DFT results

At the r2SCAN+rVV10 level, Ti3CBi (Cmcm, no. 63) shows a mean atomic volume of 16.0 Å^3/atom. At the hybrid DFT (HSE06) level, Tb(SH)3 (P63/m, no. 176) (remark: 4f moments left out) shows a net magnetic moment μ of 0.00 Bohr magnetons per atom. At the r2SCAN+rVV10 level, the GdIn7Se20 (10-1) surface (P1, no. 1) shows a γ_surf of 0.14 J/m². At the DFT (r2SCAN) level, the Ti6Ta3Au4C6 (0001) surface (R3m, no. 160) shows a γ_surf of 0.90 J/m². At the DFT (r2SCAN) level, Ta3Mo (Fm-3m) shows a modulus of elasticity in shear of 64 GPa and a modulus of elasticity of 175 GPa. According to DFT (r2SCAN), Na12V4O15(O2) (Pm, no. 6) has a self-trapping energy E_ST of a hole of 1.34 eV and a STH level depth of 2.72 eV. At the DFT (r2SCAN) level, RbSc3O5 (Cmcm, no. 63) shows a ΔE_f of -3.42 eV atom⁻¹. According to DFT (r2SCAN), the TaGe (210) surface (P213, no. 198) has an E_vac − E_F of 4.57 eV. At the DFT (r2SCAN) level, Cd4ZnTe2Se3 (R3m) shows a theoretical E_gap of 0.59 eV. According to RPBE, the Mg4Rh6PtAs6 (111) surface (Im-3m, no. 229) has a DFT-RPBE adsorption energy E_ads of H of -0.26 eV, an E_ads of CH3 (RPBE) of 1.13 eV and a RPBE adsorption energy difference ΔE_H − ΔE_CH3 of -1.39 eV. According to DFT (r2SCAN), K3Nb3O6(BO3)2 (Pmc21) has a STH level depth of 1.95 eV and a self-trapping energy E_ST of a hole of 0.80 eV. At the HSE06+D3 level, K7AsS2 (I4/mmm, no. 139) shows a theoretical lowest direct bandgap of 1.27 eV, a theoretical energy gap including spin-orbit interaction of 1.20 eV, a crystallographic density D_x of 2.22 g/cc and a signed distance to the hull of all other phases (positive above) of 13 meV/atom. At the r2SCAN+U level, AgAuV2O6 (C2/c, no. 15) shows a net magnetic moment μ of 0.00 Bohr magnetons per atom. At the DFT (r2SCAN) level, rock-salt LaSb (Fm-3m) shows a net magnetic moment μ of 0.00 Bohr magnetons per atom. According to DFT (r2SCAN), YB3O6 (P21/c, no. 14) has a theoretical E_gap of 6.26 eV. At the DFT (r2SCAN) level, the Y2RuIr3 (01-15) surface (R-3m, no. 166) shows a γ_surf of 2.11 J/m². According to DFT (r2SCAN), Cs3PbLa4Ta5O21 (P1) (remark: with most of the surface rearranged) has a largest {hkl} Wulff area fraction of 45 %. At the the study of a defect (r2SCAN, against HSE06's band edges) level, hydrogen in an interstitial position in CuHgBe2AlTe5 (C222, no. 21) shows a defect formation energy at mid-gap under the most favorable growth conditions of 1.36 eV. At the DFT (r2SCAN) level, Cd5Sn3Ge2N10 (Pna21) shows a modulus of elasticity in shear of 59 GPa and a modulus of elasticity of 155 GPa. At the DFT (r2SCAN) level, the Zr4TiGe3 (100) surface (I4/mcm, no. 140) shows an E_vac − E_F of 3.86 eV. At the DFT (r2SCAN) level, ordered Hf0.5Zr1.5N (P-3m1, no. 164) shows a mean atomic volume of 16.1 Å^3/atom. At the DFT-PBEsol level, the Zr2Cd3 (001) surface (I4/mmm, no. 139) shows a γ_surf of 0.95 J/m². According to DFT (r2SCAN), YTaN2 (Pnma, no. 62) has a B_0 of 230 GPa. At the RPBE level, the ScTiCo2Si2 (101) surface (P21/m, no. 11) (remark: on (101), next to Si and Ti, at a higher saddle than the lowest, with the bond at 1.93 Å) shows a transition-state energy E_TS for dissociative adsorption of N2 with the RPBE functional of 0.63 eV. At the DFT (r2SCAN) level, CuBe7Zn4 (P-3m1) shows a net magnetic moment μ of 0.00 Bohr magnetons per atom. According to DFT (r2SCAN), Y2O3 (P42/nmc, no. 137) has a theoretical E_gap of 3.76 eV. As measured, Y2O3 (Ia-3) has a band gap of 5.5 eV. According to DFT (r2SCAN), Ni3Nb7O20 (P-1, no. 2) has a ΔE_f of -2.53 eV atom⁻¹. At the r2SCAN+rVV10 level, GeSb2S4 (R-3m, no. 166) shows a B_0 of 41 GPa. At the DFT (r2SCAN) level, Ca12IrPb4 (Im-3m, no. 229) shows a crystallographic density D_x of 4.57 g/cc, a cohesive energy (E_coh) of 2.99 eV atom⁻¹ and a density of states at the Fermi energy of 0.766 per eV per atom. According to DFT (r2SCAN), Sr2Ta2O7 (Fd-3m, no. 227) has a mean atomic volume of 13.7 Å^3/atom. When Sr2Ta2O7 (Cmc21) is measured, the volume is 13.84 Å³/atom (diffraction). According to DFT (r2SCAN), a neutral aluminum-site vacancy in Pm8Al3N6 (P2/m, no. 10) (aluminum-rich environment) has a formation energy E_f of 0.18 eV. At the DFT (r2SCAN) level, BaZr4Tc2RuSn (P4/nmm, no. 129) shows a crystallographic density D_x of 7.42 g/cc, a signed distance to the hull of all other phases (positive above) of 21 meV/atom, a cohesive energy (E_coh) of 5.76 eV atom⁻¹ and a density of states at the Fermi energy of 0.49 per eV per atom.